crystal & space group & case & expt. & theory & remark & result \\
\hline
Zr3Co3Zn2Hg & Amm2 & Pm order with 50% unlike pairs & - & PBEsol+DMFT & - & largest lasting moment of a d shell in the paramagnet 0.505 μB; largest instantaneous moment of a d shell 1.448 μB; mass enhancement of the quasiparticles 1.372 \\
rhombohedral AsB$_{3}$N$_{2}$ & R32, rhombohedral & -2.25% biaxial strain in the (0001) plane & - & rVV10 & - & energy relative to the unstrained cell 16.00 meV/atom; mean in-plane stress, positive in tension -8.887 GPa \\
rutile O$_{2}$Ti & - & - & C44 124 GPa, Poisson's ratio 0.27 (rutile) & MACE-MPA-0 (machine-learned potential) & - & elastic constant C44 109.0 GPa; Poisson's ratio (Hill average) 0.278 \\
Ca2InGaN2 & P4mm & - & - & RPA@r2SCAN & - & formation energy -0.7 eV/atom \\
monoclinic FeOP & P2$_{1}$/c, monoclinic & - & - & GGA-PBEsol & - & density of states within about 0.4 eV of the Fermi level 0.643 states/eV per atom; spin polarisation near the Fermi level -74.54 %; largest spin moment on one atom 0.984 μB \\
triclinic As$_{3}$Be$_{2}$GePSn & P1, triclinic & - & - & HSE & - & calculated band gap 1.4 eV \\
monoclinic AlCuTi$_{2}$ & P2$_{1}$/m, monoclinic & -2.4% uniaxial strain along [100] & - & GGA-PBEsol & - & volume 15 Å³/atom \\
orthorhombic O$_{3}$SnZr & Amm2, orthorhombic & +1% biaxial strain in the (010) plane, other dimensions held & - & HSE06+BSE & - & refractive index at 589 nm with excitons 2.594 \\
triclinic AsSbTe$_{3}$ & P1, triclinic & - & - & r²SCAN & - & energy relative to the P21/m order -7.005 meV/atom \\
B11 AuTi & P4/nmm, tetragonal & -0.8% uniaxial strain along [001] & - & r²SCAN & - & density of states within about 0.2 eV of the Fermi level 0.498 states/eV per atom; mean Fermi velocity 4.182 10⁵ m/s; energy relative to the unstrained cell 0.422 meV/atom; uniaxial stress, positive in tension -0.908 GPa \\
tetragonal O$_{6}$Sr$_{2}$TiZr & P4mm, tetragonal & - & - & DFT-LDA & - & calculated band gap 1.9 eV \\
rhombohedral BeCd$_{6}$S$_{7}$ & R3, rhombohedral & - & - & DD-r2SCANH & - & calculated band gap 2.8 eV \\
trigonal Al$_{2}$Au$_{2}$Sn & P3m1, trigonal & - & - & GGA-PBEsol & - & formation energy -0.1 eV/atom \\
YAlN2 & C2/m & on the lattice of YScN2 & - & HSE & - & calculated smallest direct gap 2.703 eV \\
SrPdCuAsSb & P4/nmm & - & - & HSE & doubtful: it includes the strain energy of another functional's geometry & formation energy -0.7 eV/atom \\
rhombohedral As$_{2}$O$_{3}$ & R3m, rhombohedral & - & As2O3 (phase not stated): density 3870 kg/m³ & HSE06+D3 & - & lattice constant a 5.298 Å; density 3.558 g/cm³; mean distance to the nearest neighbour 1.795 Å \\